Calculated properties

[OFR2] Sc-Ta-Co compound Sc2TaCo (Imm2, orthorhombic): volume = 17.9 Å³ per atom
[rVV10] C10H10Cl4N2Pt (C2/m): volume = 11.6 Å³ per atom; vs expt.: volume = 11.74 Å³/atom (173 K, diffraction)
[HSEsol] zirconium niobium carbide Zr5NbC5 (C2/m, monoclinic), +1.5% strain applied along the [001] axis: volume = 13.5 Å³ per atom
[PET-OMat-S (machine-learned potential)] Zr-Mn-Pd compound ZrMn2Pd9 (P4/mmm, tetragonal): volume = 15.5 Å³ per atom
[HSE06] Ca4Bi2O (I4/mmm), +1.5% uniaxial strain along [100]: volume = 26.8 Å³ per atom
[r2SCAN] V3PdCu (I4mm), -1.5% biaxial strain in the (001) plane: volume = 13.1 Å³ per atom
[GAM] AgBr2CsI (I4/mmm, tetragonal): volume = 39.3 Å³ per atom
[r2SCAN] Co2NbGe2 (I4/mmm): volume = 13.7 Å³ per atom
[revM06] lanthanum aluminum sulfide LaAlS3 (Pm-3m, cubic): volume = 20.3 Å³ per atom
[HSE06] Y-Pd-Sn compound YPd2Sn2 (P4/nmm, tetragonal): volume = 21.5 Å³ per atom
[rev-vdW-DF2] tungsten molybdenum sulfide WMo2S6 (P-6m2, hexagonal): volume = 18.4 Å³ per atom
[r2SCAN] Br2HfI4In2 (C2/m, monoclinic): volume = 38.5 Å³ per atom
[r2SCAN] Y6RuO12 (R-3): volume = 13.4 Å³ per atom
[MACE-MPA-0 (machine-learned potential)] Fe-Co-Ni compound Fe5Co4Ni (P4/mmm, tetragonal): volume = 11.7 Å³ per atom
[CHGNet 0.3.0 (machine-learned potential)] Al2CuO4 spinel, -0.5% strain applied along the [001] axis: volume = 9.7 Å³ per atom; vs expt.: unstrained Al2CuO4 (Fd-3m): volume = 9.33 Å³/atom (diffraction)
[r2SCAN] TiCr2 (Fd-3m), -1.2% uniaxial strain along [111]: volume = 13.1 Å³ per atom; vs expt.: unstrained TiCr2 (P63/mmc): volume = 14.05 Å³/atom (diffraction)
[r²SCAN+SOC] Ag2Se3 (Immm): volume = 22.7 Å³ per atom
[r2SCAN] iron palladium phosphide FePdP (P4/nmm, tetragonal): volume = 12.7 Å³ per atom
[HSE06] BrCl3Cs3Cu2I (I-4m2, tetragonal): volume = 35.5 Å³ per atom
[PBEsol] LiAg2TaSe4 (I-4), -3% uniaxial strain along [100]: volume = 25.0 Å³ per atom
[PBEsol] Ru-Ir-Co-Cu compound Ru2Ir4CoCu (C222, orthorhombic): volume = 13.1 Å³ per atom
[HSE06+D3] CH6N4O4 (P21/c, monoclinic), at 8 GPa: volume = 7.1 Å³ per atom; vs expt.: CH6N4O4 (P21/c) at ambient pressure: volume = 9.09 Å³/atom (296 K, diffraction)
[MACE-MPA-0 (machine-learned potential)] magnesium tin oxide Mg6SnO8 (Fm-3m, cubic), -0.75% isotropic strain within the (001) plane: volume = 10.8 Å³ per atom
[HSE06] Lu-Zr-In compound LuZr4In (Cmmm, orthorhombic): volume = 24.2 Å³ per atom
[PET-MAD-S 1.6 (machine-learned potential)] cesium scandium silver fluoride Cs2ScAgF6 (Fm-3m, cubic): volume = 18.1 Å³ per atom
[MACE-MPA-0 (machine-learned potential)] scandium indium gallium oxide Sc2InGaO6 (R3, rhombohedral), +0.75% strain applied along the [11-20] axis: volume = 11.8 Å³ per atom
[r²SCAN+D4] La2Te2S (R-3m), -1.5% biaxial strain in the (0001) plane: volume = 35.2 Å³ per atom
[GFN1-xTB (tight binding)] Mo-Ru compound MoRu6 (C2/m, monoclinic), -2.4% isotropic strain within the (001) plane: volume = 14.4 Å³ per atom
[MACE-MPA-0 (machine-learned potential)] Ag-Au-Ni-Sn compound AgAuNiSn (P3m1, trigonal): volume = 18.4 Å³ per atom
[HSE06] Cd-Sc-Rh-Pt compound CdScRhPt (F-43m, cubic): volume = 16.7 Å³ per atom
[HSE06] N2OSi2 (Cmc21, orthorhombic): volume = 11.9 Å³ per atom; vs expt.: volume = 11.81 Å³/atom (diffraction)
[SevenNet-0 (machine-learned potential)] Ir3CuAl4 (I4/mmm), I4/mmm order with 42% unlike pairs: volume = 13.7 Å³ per atom